Calculated properties

With PBEsol, we obtain for ordered Ge0.25Si0.75O2 [Immm] (under biaxial strain of +1.5% in the (010) plane) a CBM effective mass of 0.39 mₑ.

Calculations on Al2InAs3 [P3m1] (at the lattice parameters of InAl2Sb3) with PET-OMAD-S (machine-learned potential) yield a B_0 of 19 GPa.

With PBE+U, we obtain for CrV2Mn2O8 [Cmce] an enthalpy of formation of -2.26 eV/atom.

Calculations on fluorite-type niobium dihydride with MACE-MPA-0 (machine-learned potential) yield a modulus of rigidity (Hill average) of 57.44 GPa, an isotropic Young's modulus in the Voigt–Reuss–Hill (VRH) scheme of 159.1 GPa, a C11 of 301.7 GPa, a C12 of 195.7 GPa, a C44 of 60.60 GPa and a Hill-averaged Poisson ratio of 0.385.

Calculations on NbP (niobium monophosphide) [I41md] (under biaxial strain of -0.5% in the (001) plane) with PBEsol yield a unit cell dimension a of 3.302 angstrom, a unit cell dimension c of 11.36 angstrom, a density ρ of 6.645 g/cm^3, an average distance from each atom to its closest neighbor of 2.516 angstrom, a min. P–1NN distance of 2.516 angstrom and a longest P–neighbour distance in the first coordination sphere of 2.517 angstrom. When unstrained NbP (non-centrosymmetric tetragonal, I41md) is measured, a = 3.335, c = 11.379 Å (300 K, powder XRD). When unstrained NbP (tetragonal, I41md) is measured, the density is 6.5 g/cm³ (298 K).

With PET-OMat-S (machine-learned potential), we obtain for FePd2Co [P4/mmm] an enthalpy of formation of -0.03 eV/atom.

With PBEsol, we obtain for Ga3Al5N8 [P3m1] (P3m1 order with 38% unlike pairs) a total energy minus that of the P3m1 configuration in which 25% of pairs are unlike of 0.788 meV/atom.

Calculations on GeSi2 [P-3m1] (uniaxial [1-100] strain of -1.2%) with PET-MAD-S 1.6 (machine-learned potential) yield a V/N of 20.8 Å3/atom.

With r2SCAN, we obtain for ordered AlP0.25Sb0.75 [Pmm2] ((001) in-plane biaxial strain of +2%, no out-of-plane cell relaxation) a CBM effective mass of 0.23 mₑ.

With PBEsol, we obtain for Na2MgHg [P63/mmc] an electronic DOS in a window of about ±0.2 eV centered on the Fermi energy of 0.486 states/eV per atom.

Calculations on HfO2 (hafnium dioxide) [P21/c] (at the lattice parameters of TiO2) with HSEsol yield a calculated E_gap of 6.25 eV. Measurements on HfO2 (phase not stated) find a band gap of 5.6 eV (approximate, gate dielectric).

Calculations on MgCd2ZnTe4 [P3m1] with PBEsol yield a calculated E_gap of 0.96 eV.

Calculations on CuScSTe [Pmm2] with PBEsol yield a unit cell dimension a of 3.935 angstrom, a unit cell dimension b of 4.726 angstrom, a unit cell dimension c of 4.446 angstrom, a density ρ of 5.387 g/cm^3 and an average distance from each atom to its closest neighbor of 2.438 angstrom.

With LDA, we obtain for TiRuBi2O6 [R3] a calculated minimum vertical band gap of 0.624 eV.

Calculations on AgAlS2 [P3m1] with PBE (remark: doubtful) yield a CBM effective mass of 0.38 mₑ.

With r2SCAN, we obtain for Hf2BiLiO6 [Fm-3m] an enthalpy of formation of -2.73 eV/atom.

With PBE, we obtain for Cr4Tb7B9 [C2/m] an enthalpy of formation of 0.13 eV/atom.

Calculations on ordered W0.5Mo0.5S2 [P-6m2] with rev-vdW-DF2 yield a V/N of 17.9 Å3/atom.

With HSE03, we obtain for SnTiS4 [I-4] (uniaxial [001] strain of -1.5%) a calculated minimum vertical band gap of 2.086 eV.

With LDA, we obtain for CuPtTa2 [P4/mmm] (remark: doubtful) an average Fermi velocity of 3.578 10⁵ m/s.

Calculations on Ge3C [C2/m] with PET-OMat-S (machine-learned potential) yield an enthalpy of formation of 0.42 eV/atom.

Calculations on ZnO (zinc(II) oxide) (uniaxial [0001] strain of +2.4%) with PBE yield a mean transverse strain ε_trans of -0.721 %.

With LDA, we obtain for Hf3GeO8 [Amm2] a calculated minimum vertical band gap of 2.392 eV.

With PBE, we obtain for Zr2CN [P-3m1] an electronic DOS in a window of about ±0.2 eV centered on the Fermi energy of 0.337 states/eV per atom and an average Fermi velocity of 4.867 10⁵ m/s.

Calculations on HfGeS4 [Cmmm] (external pressure of 1 GPa) with MACE-MPA-0 (machine-learned potential) yield a V/N of 20.7 Å3/atom.

Calculations on HfTiN2 [P-6m2] with SCAN yield an enthalpy of formation of -1.87 eV/atom.

Calculations on antifluorite lithium sulphide [Fm-3m] (under biaxial strain of +2.4% in the (110) plane) with PBE0@PBE yield a calculated minimum vertical band gap of 5.656 eV.

With PBEsol, we obtain for LiBiO3 [R-3] (remark: without LO-TO splitting) a highest Γ-point phonon frequency of 540 cm^-1.

Calculations on TiSnO2S [Pmm2] with LDA yield an enthalpy of formation of -1.95 eV/atom.

Calculations on CoCdB2 [Amm2] (at 2.5 GPa) with PET-MAD-S 1.6 (machine-learned potential) yield a V/N of 10.6 Å3/atom.

Calculations on TiSc2SrO6 [P4/mmm] with PBEsol yield a calculated E_gap of 0.23 eV.

Calculations on 2H-WSSe (external pressure of 1 GPa) with vdW-DF-C09 yield a V/N of 18.4 Å3/atom.